First-principles data

Y₂ScAlO₆ (space group P2₁/c, No. 14) by r²SCAN => magnetic moment 0.00 Bohr magnetons per atom
EuZn₂Sb₂ (space group P-3m1, No. 164) by r²SCAN+rVV10 (remark: the magnetic order is undecided) => largest site-resolved magnetic moment 6.88 μ_B, volume magnetization μ_0M 0.63 T, modulus of the electron spin polarization P(E_F) 80 %, E(lowest non-FM order) − E(FM) 1 meV per magnetic atom [measured: saturation moment per atom 1.44 μB (trigonal CaAl2Si2-type, single crystal, in a saturating field, 2 K, SQUID magnetometry)]